Simulation summary

Within PBE, CaS (F-43m) is found to have a density of 1.918 g/cm³, a mean NN distance of 2.727 angstrom, a lattice parameter a of 6.298 angstrom and a minimum distance from Ca to any other atom of 2.727 angstrom. In the lab, CaS (cubic, Fm-3m) shows a density of 2.61 g/cm³ (theoretical density). monoclinic Al₂ScBN₄ (No. 6) was studied in PBE, where its density equals 3.303 g/cm³, its mean NN distance equals 1.763 angstrom, its lattice parameter a equals 4.909 angstrom, its unit-cell edge length b equals 3.140 angstrom, its unit-cell parameter c equals 5.407 angstrom and its β angle of the conventional unit cell equals 90.19 deg. Within PBE, cubic CoRu₃Si₈ (cobalt ruthenium silicide) (No. 221) is found to have a density of 5.553 g/cm³, a mean NN distance of 2.341 angstrom, a lattice parameter a of 5.598 angstrom and an average distance from the Ru site to its 8 nearest neighbors of 2.469 angstrom. Within PBE+D3(BJ), rhombohedral YKF₂I₂ (No. 160) is found to have a density of 4.278 g/cm³, a mean NN distance of 2.636 angstrom, a lattice parameter a of 4.194 angstrom, a unit-cell parameter c of 32.09 angstrom and an average distance from the K site to its 6 nearest neighbors of 3.087 angstrom. orthorhombic TaNbP₂ (tantalum niobium phosphide) (No. 44) (Imm2-type order, 17% pairs of dissimilar atoms) was studied in r²SCAN, where its density equals 8.798 g/cm³, its mean NN distance equals 2.532 angstrom, its lattice parameter a equals 3.326 angstrom, its unit-cell edge length b equals 3.330 angstrom and its unit-cell parameter c equals 34.33 angstrom. Within PBE+D3(BJ), Hf2S3Se (P3m1) is found to have a density of 6.540 g/cm³, a mean NN distance of 2.558 angstrom, a lattice parameter a of 3.631 angstrom, a unit-cell parameter c of 11.84 angstrom and an average distance from the Hf site to its 6 nearest neighbors of 2.569 angstrom. trigonal MoVSe₃Te (No. 156) was studied in rev-vdW-DF2, where its density equals 6.589 g/cm³, its mean NN distance equals 2.548 angstrom, its lattice parameter a equals 3.368 angstrom, its unit-cell parameter c equals 13.12 angstrom and its average distance from the V site to its 6 nearest neighbors equals 2.581 angstrom. Within PBEsol, rhombohedral LiSbF₆ (No. 148) is found to have a density of 3.290 g/cm³, a mean NN distance of 1.945 angstrom, a lattice parameter a of 8.692 angstrom, a unit-cell parameter c of 5.617 angstrom and an average distance from the Li site to its 12 nearest neighbors of 2.807 angstrom. Experiment gives it a = 5.18, c = 13.6 Å (single crystal, single-crystal XRD). rock-salt CuCl was studied in PBE, where its density equals 4.821 g/cm³, its mean NN distance equals 2.574 angstrom, its lattice parameter a equals 5.148 angstrom and its minimum distance from Cu to any other atom equals 2.574 angstrom. In the lab, CuCl (γ, zincblende, F-43m) shows a density of 4.14 g/cm³. Within LDA, tetragonal Ge₂SnSe₂Te (No. 139) is found to have a density of 6.205 g/cm³, a mean NN distance of 2.747 angstrom, a lattice parameter a of 4.127 angstrom, a unit-cell parameter c of 17.27 angstrom and an average distance from the Ge site to its 6 nearest neighbors of 2.892 angstrom. Within PBE, Mn3Co3N8 (R-3m) is found to have a density of 5.866 g/cm³, a mean NN distance of 1.856 angstrom, a lattice parameter a of 5.702 angstrom, a unit-cell parameter c of 13.68 angstrom and an average distance from the N site to its 4 nearest neighbors of 1.921 angstrom. orthorhombic Al₃YB₄N₈ (No. 25) was studied in PBE+D3(BJ), where its density equals 3.200 g/cm³, its mean NN distance equals 1.600 angstrom, its lattice parameter a equals 2.783 angstrom, its unit-cell edge length b equals 5.229 angstrom, its unit-cell parameter c equals 11.59 angstrom and its average distance from the Y site to its 3 nearest neighbors equals 2.110 angstrom. Within PBEsol, cubic KPdF₃ (potassium palladium fluoride) (No. 221) is found to have a density of 4.455 g/cm³, a mean NN distance of 2.288 angstrom, a lattice parameter a of 4.226 angstrom and an average distance from the Pd site to its 6 nearest neighbors of 2.113 angstrom. Experimentally, KPdF3 (orthorhombic, GdFeO3 type, Pnma) has a density of 4.4 g/cm³ (calculated from X-ray cell). Within PBEsol, rhombohedral CdMnC₂O₆ (No. 148) is found to have a density of 4.460 g/cm³, a mean NN distance of 1.479 angstrom, a lattice parameter a of 4.845 angstrom, a unit-cell parameter c of 15.79 angstrom and an average distance from the Cd site to its 6 nearest neighbors of 2.304 angstrom. cubic In₄Sb₃P (No. 215) was studied in PBEsol, where its density equals 5.527 g/cm³, its mean NN distance equals 2.682 angstrom, its lattice parameter a equals 6.358 angstrom and its average distance from the In site to its 4 nearest neighbors equals 2.756 angstrom. tetragonal TaTiC₂ (tantalum titanium carbide) (No. 123) was studied in PBEsol, where its density equals 10.01 g/cm³, its mean NN distance equals 2.186 angstrom, its lattice parameter a equals 3.097 angstrom, its unit-cell parameter c equals 4.372 angstrom and its average distance from the Ti site to its 6 nearest neighbors equals 2.189 angstrom. TiCoRu3Si10 (R3m) was studied in PBE, where its density equals 5.113 g/cm³, its mean NN distance equals 2.410 angstrom, its lattice parameter a equals 3.733 angstrom, its unit-cell parameter c equals 55.77 angstrom and its average distance from the Ru site to its 8 nearest neighbors equals 2.471 angstrom. monoclinic TaTiSi₂ (tantalum titanium silicide) (No. 11) was studied in PBE, where its density equals 7.821 g/cm³, its mean NN distance equals 2.498 angstrom, its lattice parameter a equals 5.018 angstrom, its unit-cell edge length b equals 3.713 angstrom, its unit-cell parameter c equals 6.496 angstrom and its β angle of the conventional unit cell equals 90.10 deg. Within PBEsol, cubic Pd (No. 225) is found to have a density of 12.16 g/cm³, a mean NN distance of 2.739 angstrom, a lattice parameter a of 3.873 angstrom and an average distance from the Pd site to its 12 nearest neighbors of 2.739 angstrom. In experiments on it, the density is 12.02 g/cm³ (cubic, 293 K) and a = 3.89 Å (fcc). tetragonal PbCaSn₂O₆ (lead calcium tin oxide) (No. 123) was studied in r²SCAN, where its density equals 7.282 g/cm³, its mean NN distance equals 2.182 angstrom, its lattice parameter a equals 4.045 angstrom, its unit-cell parameter c equals 8.094 angstrom and its average distance from the Sn site to its 6 nearest neighbors equals 2.023 angstrom. cubic W-Ag compound WAg (No. 221) was studied in r²SCAN, where its density equals 14.87 g/cm³, its mean NN distance equals 2.766 angstrom, its lattice parameter a equals 3.194 angstrom and its average distance from the W site to its 8 nearest neighbors equals 2.766 angstrom. Within PBEsol, CsRbPb2Br6 (P4/mmm) is found to have a density of 4.553 g/cm³, a mean NN distance of 3.177 angstrom, a lattice parameter a of 5.875 angstrom, a unit-cell parameter c of 11.75 angstrom and an average distance from the Br site to its 2 nearest neighbors of 2.938 angstrom. Within PBE, rhombohedral VS (vanadium sulfide) (No. 166) is found to have a density of 4.456 g/cm³, a mean NN distance of 2.501 angstrom, a lattice parameter a of 3.680 angstrom, a unit-cell parameter c of 7.913 angstrom and an average distance from the S site to its 6 nearest neighbors of 2.501 angstrom. When VS (hexagonal, P63/mmc) is measured, the density is 4.89 g/cm³ (theoretical density). PbHgSeTe (P3m1) was studied in LDA, where its density equals 7.352 g/cm³, its mean NN distance equals 2.781 angstrom, its lattice parameter a equals 4.329 angstrom, its unit-cell parameter c equals 8.549 angstrom and its average distance from the Hg site to its 4 nearest neighbors equals 2.685 angstrom. cubic HfSiO₄ (No. 216) was studied in PBE, where its density equals 3.185 g/cm³, its mean NN distance equals 1.685 angstrom, its lattice parameter a equals 8.264 angstrom and its average distance from the Hf site to its 4 nearest neighbors equals 1.945 angstrom. Experimentally, HfSiO4 (hafnon, I41/amd) has a density of 6.97 g/cm³ (calculated from X-ray cell, synthetic). Within r²SCAN, orthorhombic Zn₅S₄Se (No. 44) is found to have a density of 4.403 g/cm³, a mean NN distance of 2.342 angstrom, a lattice parameter a of 3.851 angstrom, a unit-cell edge length b of 19.25 angstrom, a unit-cell parameter c of 5.435 angstrom and an average distance from the Zn site to its 4 nearest neighbors of 2.357 angstrom. Within PBE, rhombohedral In₅B₂P₄As₃ (No. 160) is found to have a density of 4.779 g/cm³, a mean NN distance of 2.382 angstrom, a lattice parameter a of 4.021 angstrom, a unit-cell parameter c of 70.30 angstrom and an average distance from the B site to its 4 nearest neighbors of 2.308 angstrom. trigonal Ti₄S₂Se₃Te₃ (No. 156) was studied in r2SCAN+D3(BJ), where its density equals 5.243 g/cm³, its mean NN distance equals 2.576 angstrom, its lattice parameter a equals 3.582 angstrom, its unit-cell parameter c equals 24.95 angstrom and its average distance from the Ti site to its 6 nearest neighbors equals 2.598 angstrom. monoclinic Mg₇SeSTe₅ (No. 8) was studied in r²SCAN, where its density equals 3.553 g/cm³, its mean NN distance equals 2.653 angstrom, its lattice parameter a equals 19.20 angstrom, its unit-cell edge length b equals 4.435 angstrom, its unit-cell parameter c equals 10.84 angstrom and its β angle of the conventional unit cell equals 111.4 deg. tetragonal TeS₂ (No. 96) was studied in PBE, where its density equals 3.752 g/cm³, its mean NN distance equals 2.415 angstrom, its lattice parameter a equals 6.201 angstrom, its unit-cell parameter c equals 8.827 angstrom and its average distance from the S site to its first coordination shell equals 2.415 angstrom. Within PBE+D3(BJ), SbB5N6 (P-6m2) is found to have a density of 3.056 g/cm³, a mean NN distance of 1.641 angstrom, a lattice parameter a of 2.843 angstrom, a unit-cell parameter c of 20.17 angstrom and an average distance from the Sb site to its 3 nearest neighbors of 1.641 angstrom. cubic Ca₃AsSb (No. 221) (ε_[110] = +1.2%, uniaxial) was studied in PBEsol, where its density equals 3.280 g/cm³, its mean NN distance equals 2.935 angstrom, its shortest Sb nearest-neighbour distance equals 3.811 angstrom, its maximum first-shell Sb–neighbour separation r_max equals 3.881 angstrom and its mean transverse strain ε_trans equals -0.330 %.